DFT results

When a neutral vacant O site (Vac_O) (site 5 of 6) in ZnLiBO3 [No. 2] (48-atom supercell) is calculated with r²SCAN, the calculated largest eigenvalue gap in the neighborhood of the Fermi level is 3.458 eV and the calculated E_gap (HOMO-LUMO) is 3.458 eV.
We ran HSE06 on a B-for-Si substitution (B_Si) in Ca2GeSiN4 [No. 82] (1/4 substitution) and found that its calculated largest eigenvalue gap in the neighborhood of the Fermi level is 4.036 eV, its calculated E_gap (HOMO-LUMO) is 0.217 eV, its net μ_spin per cell is 1 μB and its largest local magnetic moment (spin contribution) is 0.143 μB.
We ran HSE06 on a neutral Sn interstitial (Sn_i) in Sn2NaKCl6 [No. 146] (30-atom supercell) and found that its calculated largest eigenvalue gap in the neighborhood of the Fermi level is 2.102 eV and its calculated E_gap (HOMO-LUMO) is 2.102 eV.
We ran HSE06 on ZnSnMg2O4 [No. 6] and found that its calculated largest eigenvalue gap in the neighborhood of the Fermi level is 2.129 eV and its calculated E_gap (HOMO-LUMO) is 2.129 eV.
When CaAsP2 [P-1] is calculated with HSE06, the calculated largest eigenvalue gap in the neighborhood of the Fermi level is 0.389 eV and the calculated E_gap (HOMO-LUMO) is 0.389 eV.
When B5N3P2 [No. 160] is calculated with HSE12, the calculated largest eigenvalue gap in the neighborhood of the Fermi level is 1.100 eV and the calculated E_gap (HOMO-LUMO) is 1.100 eV.
When Si substituting for Sn in CsKZnSn [P21/m] (1 in 8) is calculated with HISS+SOC, the calculated largest eigenvalue gap in the neighborhood of the Fermi level is 0.665 eV and the calculated E_gap (HOMO-LUMO) is 0.665 eV.
We ran mBJ on ZnCd7S8 [No. 44] and found that its calculated largest eigenvalue gap in the neighborhood of the Fermi level is 1.668 eV and its calculated E_gap (HOMO-LUMO) is 1.668 eV.
In the lab, undoped TiS3 (P21/m) shows a band gap of 0.9 eV (77 K, photocurrent spectroscopy). We ran DD-r2SCANH on an Ir-for-Ti substitution (Ir_Ti) in titanium trisulfide (TiS3) [No. 11] (1/8 substitution) and found that its calculated largest eigenvalue gap in the neighborhood of the Fermi level is 0.639 eV, its calculated E_gap (HOMO-LUMO) is 0.480 eV, its net μ_spin per cell is 1 μB and its largest local magnetic moment (spin contribution) is 0.312 μB.
When a neutral vacant Cl site (Vac_Cl) in SrClBr [No. 129] (24-atom supercell) is calculated with HISS, the calculated largest eigenvalue gap in the neighborhood of the Fermi level is 3.985 eV, the calculated E_gap (HOMO-LUMO) is 0.981 eV, the net μ_spin per cell is 1 μB and the largest local magnetic moment (spin contribution) is 0.031 μB.
Experiment gives undoped CdAg2SiS4 (Pmn21) a band gap of 2.56 eV (powder, diffuse reflectance). We ran PBEsol on an As-for-Cd substitution (As_Cd) in wurtz-stannite CdAg2SiS4 (1/4 substitution) (remark: doubtful) and found that its calculated largest eigenvalue gap in the neighborhood of the Fermi level is 0.414 eV.
We ran HSE06 on Al4P2AsSb [Amm2] and found that its calculated largest eigenvalue gap in the neighborhood of the Fermi level is 1.083 eV and its calculated E_gap (HOMO-LUMO) is 1.083 eV.
When H4CoO2Br2 [No. 12] is calculated with HSE06 (remark: doubtful), the calculated largest eigenvalue gap in the neighborhood of the Fermi level is 3.998 eV.
When a Sr-for-Ca substitution (Sr_Ca) in cubic calcium metasilicate perovskite (12.5% Sr doping) is calculated with r²SCAN, the calculated largest eigenvalue gap in the neighborhood of the Fermi level is 4.740 eV and the calculated E_gap (HOMO-LUMO) is 4.740 eV.
We ran PBE0 on La3FeO6 [Cmc21] and found that its calculated largest eigenvalue gap in the neighborhood of the Fermi level is 5.039 eV, its calculated E_gap (HOMO-LUMO) is 5.039 eV and its largest local magnetic moment (spin contribution) is 3.740 μB.
We ran r2SCAN+D3(BJ)-ATM on AlHgCsF6 [No. 149] and found that its calculated largest eigenvalue gap in the neighborhood of the Fermi level is 3.908 eV and its calculated E_gap (HOMO-LUMO) is 3.908 eV.